Simulation summary

With r²SCAN+rVV10, we obtain for niobium sulfide (NbS<sub>2</sub>) in P-6m2 a calculated electronic band gap of 0.00 eV. When NbS2 (P63/mmc) is measured, the band gap is 0 eV (a metal, no gap).

With HSE06, we obtain for a (001)-oriented surface of MnPd<sub>4</sub> intermetallic in I4/m (slab thickness = 5.9 Å) (remark: not the ground state) a calculated electronic band gap of 0.00 eV.

With HSE06, we obtain for a (11-20)-oriented surface of cesium terbium sulfide (CsTbS<sub>2</sub>) in R-3m (slab thickness = 8.1 Å) a calculated electronic band gap of 3.12 eV.

With r2SCAN, we obtain for LaYRuCu in F-43m a calculated electronic band gap of 0.00 eV.

With HSE06, we obtain for a (100)-oriented surface of strontium palladium gold silicide (SrPdAuSi<sub>2</sub>) in I-4m2 (slab thickness = 4.3 Å) a calculated electronic band gap of 0.00 eV.

Calculations on a (100)-oriented surface of vanadium molybdenum oxide (V<sub>2</sub>MoO<sub>6</sub>) in P4<sub>2</sub>/mnm (slab thickness = 4.7 Å) with PBEsol yield a calculated electronic band gap of 0.00 eV.

Calculations on a (11-20)-oriented surface of AgIn<sub>3</sub> intermetallic in P-6m2 (slab thickness = 4.8 Å) with r²SCAN+D3(BJ) yield a calculated electronic band gap of 0.00 eV.

With HSE06, we obtain for Ag<sub>2</sub>Zn<sub>3</sub>Ga<sub>2</sub> intermetallic in C2/m a calculated electronic band gap of 0.00 eV.

With DD-RSH-CAM, we obtain for Hg2NI in P63/mmc a calculated electronic band gap of 1.93 eV.

With HSE12s, we obtain for the (10-10) surface of MgYAl in P-62m (12.6 Å film) a calculated electronic band gap of 0.00 eV.

With HISS, we obtain for vanadium niobium oxide (VNbO<sub>4</sub>) in Cmm2 (remark: doubtful) a calculated electronic band gap of 1.09 eV.

Calculations on Au<sub>2</sub>Ag<sub>3</sub> intermetallic in C2/m with MS1 yield a calculated electronic band gap of 0.00 eV.